DFT results

vacancy-ordered double perovskite cesium hexaiodotellurate by r2SCAN+rVV10 with independent particles and r2SCAN+rVV10's gap -> electronic permittivity by independent particles 6.83, spread of the onset of absorption between polarisations 0.00 eV
tetragonal TiSn2O4 (space group P4_2/mbc) by an independent-particle absorption spectrum (r2SCAN, shifted to HSE06's gap) -> electronic permittivity by independent particles 6.00, long-wave birefringence by independent particles 0.039, long-wave refractive index by independent particles 2.45, spread of the onset of absorption between polarisations 0.57 eV, theoretical height of the onset of absorption above the band gap 0.06 eV
cubic cadmium pyroniobate (space group Fd-3m) by r2SCAN with independent particles and HSE06's gap -> electronic permittivity by independent particles 5.21, Abbe number 18.9, spread of the onset of absorption between polarisations 0.00 eV, absorption coefficient at 589 nm 0.00 per μm
Mg2ZnBN3 (space group P63/mmc) by r2SCAN+rVV10 with independent particles and HSE06's gap -> electronic permittivity by independent particles 4.12, spread of the onset of absorption between polarisations 2.64 eV, limiting solar efficiency of a film 500 nm thick 19.4 %, absorption coefficient at 589 nm 0.35 per μm
triclinic In2SiS3 (space group P-1) by r2SCAN+rVV10 with independent particles and HSE06's gap -> electronic permittivity by independent particles 8.05, spread of the onset of absorption between polarisations 0.25 eV, limiting solar efficiency of a film 500 nm thick 17.0 %, absorption coefficient at 589 nm 1.19 per μm
hexagonal dilithium disulfide (space group P6_3/mmc) by r2SCAN+rVV10 with independent particles and HSE06's gap -> electronic permittivity by independent particles 4.92, spread of the onset of absorption between polarisations 0.42 eV, limiting solar efficiency of a film 500 nm thick 17.0 %, absorption coefficient at 589 nm 0.00 per μm
orthorhombic NaGe2N3 (space group Cmc2_1) by r2SCAN+rVV10 with independent particles and HSE06's gap -> electronic permittivity by independent particles 4.34, Abbe number 30.1, spread of the onset of absorption between polarisations 0.42 eV, absorption coefficient at 589 nm 0.00 per μm
orthorhombic antimony sulfobromide (space group Pnma) by r2SCAN+rVV10 with independent particles and r2SCAN+rVV10's gap -> electronic permittivity by independent particles 8.76, spread of the onset of absorption between polarisations 0.22 eV
orthorhombic lithium tetrafluoroaluminate (space group Cccm), gap: HSE06, wavelength: 589, thickness: 500 by r2SCAN with independent particles and HSE06's gap -> electronic permittivity by independent particles 1.74
Ca2HgBr6 (space group P-31m), gap: HSE06, wavelength: 589, thickness: 500 by PBE with independent particles and HSE06's gap -> electronic permittivity by independent particles 4.00
3R-MoTe2 (space group R3m) by an independent-particle absorption spectrum (r2SCAN+D4, shifted to HSE06's gap) -> electronic permittivity by independent particles 14.74, long-wave birefringence by independent particles 0.829, long-wave refractive index by independent particles 3.84, theoretical height of the onset of absorption above the band gap 0.19 eV; vs expt.: MoTe2 (2H, P63/mmc): electronic permittivity = 20.3 (in the basal plane, infrared reflectivity), refractive index = 3.3 (at 1550 nm, along c, spectroscopic ellipsometry); MoTe2 (P63/mmc): size of the birefringence = 1.54 (roughly, negative, for light of 1,550 nm, by spectroscopic ellipsometry, on exfoliated multilayer flakes)
trigonal KAg3Se2 (space group P-3m1) by an independent-particle absorption spectrum (r2SCAN, shifted to HSE06's gap) -> electronic permittivity by independent particles 5.38, long-wave birefringence by independent particles 0.033, long-wave refractive index by independent particles 2.32, spread of the onset of absorption between polarisations 0.62 eV, theoretical height of the onset of absorption above the band gap 0.40 eV
tetragonal CsAuCl3 perovskite, gap: HSE06, wavelength: 589, thickness: 30 by r2SCAN with independent particles and HSE06's gap -> electronic permittivity by independent particles 6.73
monoclinic titanium trisulfide (space group P2_1/m) by an independent-particle absorption spectrum (r2SCAN+D4, shifted to HSE06's gap) -> electronic permittivity by independent particles 9.52, long-wave birefringence by independent particles 0.442, long-wave refractive index by independent particles 3.09, theoretical height of the onset of absorption above the band gap 0.57 eV
K4HgAs2 (space group R-3m) by an independent-particle absorption spectrum (r2SCAN+rVV10, shifted to HSE06's gap) -> electronic permittivity by independent particles 5.54, spread of the onset of absorption between polarisations 0.16 eV, birefringence at 1310 nm 0.825, refractive index at 1310 nm 2.42, theoretical height of the onset of absorption above the band gap 0.66 eV
orthorhombic aluminium oxybromide (space group Pmmn) by r2SCAN+rVV10 with independent particles and G0W0's gap -> electronic permittivity by independent particles 3.16
KAuHg2H2 (space group Immm) by r2SCAN+rVV10 with independent particles and r2SCAN+rVV10's gap -> electronic permittivity by independent particles 9.42, spread of the onset of absorption between polarisations 0.32 eV
rhombohedral K2Cd(SeO3)2 (space group R-3m) by r2SCAN with independent particles and HSE06's gap -> electronic permittivity by independent particles 3.14, Abbe number 39.5, spread of the onset of absorption between polarisations 0.11 eV, absorption coefficient at 589 nm 0.00 per μm
wurtsalt ZnZrN2 by r2SCAN+D4 with independent particles and r2SCAN+D4's gap -> electronic permittivity by independent particles 7.98, spread of the onset of absorption between polarisations 0.12 eV
hexagonal NaTaTe2 (space group P6_3/mmc) by r2SCAN+rVV10 with independent particles and G0W0's gap -> electronic permittivity by independent particles 13.19, spread of the onset of absorption between polarisations 0.53 eV
thortveitite-type indium disilicate by an independent-particle absorption spectrum (r2SCAN, shifted to HSE06's gap) -> electronic permittivity by independent particles 3.02, Abbe number 54.0, spread of the onset of absorption between polarisations 0.75 eV, theoretical height of the onset of absorption above the band gap 0.21 eV
orthorhombic LiLuC (space group Pnma) by r2SCAN+D4 with independent particles and r2SCAN+D4's gap -> electronic permittivity by independent particles 10.59, spread of the onset of absorption between polarisations 0.13 eV
Na3CdTcO6 (space group C2) by r2SCAN with independent particles and HSE06's gap -> electronic permittivity by independent particles 5.29, spread of the onset of absorption between polarisations 0.28 eV, limiting solar efficiency of a film 500 nm thick 18.8 %, absorption coefficient at 589 nm 0.00 per μm
orthorhombic Li2B2S5 (space group Cmcm) by r2SCAN with independent particles and HSE06's gap -> electronic permittivity by independent particles 4.19, Abbe number 18.0, spread of the onset of absorption between polarisations 0.03 eV, absorption coefficient at 589 nm 0.00 per μm
LiIn2P2 (space group R-3m), gap: own, wavelength: 589, thickness: 500 by r2SCAN with independent particles and r2SCAN's gap -> electronic permittivity by independent particles 10.37
orthorhombic silicon diiodide (space group Pnma) by an independent-particle absorption spectrum (r2SCAN, shifted to HSE06's gap) -> electronic permittivity by independent particles 5.15, theoretical height of the onset of absorption above the band gap 0.08 eV
cubic perovskite AgMgF3 by r2SCAN with independent particles and HSE06's gap -> electronic permittivity by independent particles 2.46, Abbe number 61.4, spread of the onset of absorption between polarisations 0.00 eV, absorption coefficient at 589 nm 0.00 per μm
cubic Cs2SeI6 (space group Fm-3m) by r2SCAN+rVV10 with independent particles and r2SCAN+rVV10's gap -> electronic permittivity by independent particles 8.36, spread of the onset of absorption between polarisations 0.00 eV
cubic Sr3Al2O5Te (space group P2_13) by r2SCAN with independent particles and HSE06's gap -> electronic permittivity by independent particles 3.51, Abbe number 20.1, spread of the onset of absorption between polarisations 0.00 eV, absorption coefficient at 589 nm 0.00 per μm
tetragonal Ti2Ir2ZnSn2 (space group I-42d) by an independent-particle absorption spectrum (r2SCAN, shifted to HSE06's gap) -> electronic permittivity by independent particles 19.74, long-wave birefringence by independent particles 0.146, long-wave refractive index by independent particles 4.44, spread of the onset of absorption between polarisations 0.07 eV, theoretical height of the onset of absorption above the band gap 0.13 eV
rhombohedral Ba2HfSbO6 (space group R3m) by r2SCAN with independent particles and HSE06's gap -> electronic permittivity by independent particles 4.50, Abbe number 16.1, spread of the onset of absorption between polarisations 0.00 eV, absorption coefficient at 589 nm 0.00 per μm
InAl4Sb5 (space group Imm2) by r2SCAN+rVV10 with independent particles and r2SCAN+rVV10's gap -> electronic permittivity by independent particles 11.15, spread of the onset of absorption between polarisations 0.11 eV